compound & space group & system & theory & remark & result & experiment \\
\hline
cubic ordered Sn0.375Ge0.625 & P-43m & - & GFN1-xTB (tight binding) & - & Vickers hardness (empirical model) 3.641 GPa; longitudinal wave velocity of the polycrystalline aggregate 4.245 km s⁻¹; transverse sound velocity v_t of the polycrystalline aggregate 2.092 km s⁻¹; Debye temperature from elastic constants 232.8 K & - \\
cubic zirconium dioxide & Fm-3m & at 16 gigapascals & PBE & - & volume 10 Å3/atom & ZrO2 (Fm-3m) at ambient pressure: volume = 10.99 Å³/atom (diffraction) \\
trigonal Al2Y3InN6 & P3m1 & - & SCAN & - & hole conductivity effective mass (directional harmonic mean) 0.518 mₑ & - \\
monoclinic PdPtSi2 & P21/m & - & PET-OMat-S (machine-learned potential) & - & Voigt–Reuss–Hill shear modulus 64.71 GPa; Hill Young's modulus E_H 170.7 GPa & - \\
zinc-blende MgSe & F-43m & - & r²SCAN & - & density 3.275 g/cm^3; average nearest-neighbour interatomic distance 2.572 Å; cell length a 5.939 Å; minimum distance from Mg to any other atom 2.572 Å & MgSe (halite type, Fm-3m): density = 4.27 g/cm³ \\
monoclinic TiSi2O6 & C2 & (100)-plane biaxial strain: +1% & PBEsol & - & cell length a 9.375 Å; length of lattice vector b 5.015 Å; lattice parameter c 5.745 Å; density 2.460 g/cm^3; average nearest-neighbour interatomic distance 1.647 Å; smallest first-neighbour distance of titanium 1.803 Å & - \\
hexagonal SnHgS2 & P-6m2 & - & rev-vdW-DF2 & doubtful: the gap is so narrow that the bands may be crossed or inverted & theoretical lowest direct bandgap 0.018 eV & - \\
germanium diselenide (GeSe2) & - & 2D sheet & PBE+D3 & doubtful & average DOS within approximately ±0.2 eV of the Fermi level 0.281 states/eV per atom & - \\